Simulation summary

formula, symmetry, case, method, remark, result, experiment
GaAlSe3, Cm, "(010) surface, 7.6 Å film", PET-MAD-S 1.6+D3(BJ) (machine-learned potential), -, surface energy σ 0.4 J/m^2, -
cubic indium phosphide (110) surface, F-43m, d_slab = 4.2 Å, HSE06@PBE, -, CBM depth below vacuum 3.4 eV, "electron affinity 4.4 eV ((110) face, derived from the photoelectric threshold)"
monoclinic HfVO4 (001) surface, P21, d_slab = 14.9 Å, PBEsol, -, mean nearest-neighbor separation 1.959 angstrom; separation of the film's two opposite outermost atomic planes 14.17 angstrom; min. internuclear distance 1.884 angstrom, -
Ge6Se7S5, P1, -, PBEsol, -, ρ 3.823 g/cm^3; mean nearest-neighbor separation 2.287 angstrom; lattice parameter a 6.965 angstrom; b 7.121 angstrom; unit cell dimension c 12.03 angstrom; mean separation ⟨d⟩ between selenium and its 2 closest neighbors 2.370 angstrom, -
monoclinic BaSrCd4P4, C2/m, "neutral vacant Cd site (VCd) (site 1 of 2), relative to the pure elements, supercell of 30 atoms", SevenNet-0 (machine-learned potential), -, E_form 1.2 eV, -
SnSb2Te4, -, "Ga at the Sn position (GaSn) in a sheet, 1 out of 4", r2SCAN, -, work function 4.9 eV, -
hexagonal Ga2TeSe, P63mc, "Ge at the Ga position (GeGa) (next to 1 Ga and 3 Te), 1 out of 16", PET-OMat-S+D3(BJ) (machine-learned potential), -, ΔE_sub 0.8 eV, -
trigonal Cd2ZnSTe2, P3m1, "neutral Cd antisite on the Zn site (CdZn), relative to the pure elements, supercell of 24 atoms", PBEsol, -, E_form 0.1 eV, -
Fe2Ni, -, "(10-10) slab, slab thickness ca. 10 Å, Miller indices {211} in the underlying cubic lattice, Ru substitution at the outermost Fe positions", PBE, -, density of states N(E) averaged over approximately EF ± 0.2 eV 1.246 states/eV per atom; spin polarization around the Fermi energy -26.30 %; largest atomic spin magnetic moment 2.616 μB, -
LaRhGe3, I4mm, "(100) surface, 4.4 Å film", r2SCAN, -, surface energy σ 1.1 J/m^2, -
WSeTe, P-3m1, "sheet, 1 layer", PBE+D3(BJ), -, calculated Eg^dir 1.483 eV, -
monoclinic Na2CoGaO4 (010) surface, C2/m, d_slab = 5.9 Å, HSE06, -, calculated VBM–CBM gap 3.0 eV, -
Bi3SbTe6, Cm, "neutral Bi vacancy (site 1 of 3), 30-atom cell, from the pure elements", PET-MAD-S 1.6+D3(BJ) (machine-learned potential), -, E_form 2.4 eV, -
trigonal MgZn2Se3 (11-20) surface, P3m1, d_slab = 6.1 Å, LDA, doubtful: it includes the strain energy of another functional's geometry, surface energy σ 0.6 J/m^2, -
tungsten mononitride (WN), -, "(10-10) slab, slab thickness of about 8 Å", r2SCAN, -, calculated VBM–CBM gap 0.0 eV, -
monoclinic GaAl2 (001) surface, C2/c, d_slab = 6.9 Å, LDA, doubtful: it includes the strain energy of another functional's geometry, surface energy σ 0.8 J/m^2, -
Mo4S3Te5, Pm, -, PBEsol, -, calculated VBM–CBM gap 0.5 eV, -
tetragonal KZn4As3, P4/mmm, "neutral Zn antisite on the As site (ZnAs) (8-fold site), simulation box of 32 atoms", r2SCAN+rVV10, -, calculated ε(lowest unoccupied) − ε(highest occupied) 0.000 eV, -
tetragonal tungsten disilicide, I4/mmm, -, PBE, -, formation enthalpy -0.3 eV/atom, formation enthalpy -91.8 kJ/mol
In2GaS4, P3m1, -, PBEsol+D3(BJ), doubtful: it includes the strain energy of another functional's geometry, formation enthalpy -0.6 eV/atom, -
monoclinic CuGaSSe (010) surface, Cc, d_slab = 7.7 Å, PBEsol, -, surface energy σ 0.5 J/m^2, -
orthorhombic Ti2TaWSi4, Pmm2, -, PBE, -, calculated VBM–CBM gap 0.0 eV, -
α-cristobalite silica (001) surface, P41212, d_slab = 6.9 Å, LDA, -, CBM depth below vacuum 4.6 eV, SiO2 (amorphous): electron affinity 0.9 eV (298 K)
monoclinic In3AlGaP5, Cm, -, PET-MAD-S 1.6 (machine-learned potential), -, cell volume per atom 23 A^3/atom, -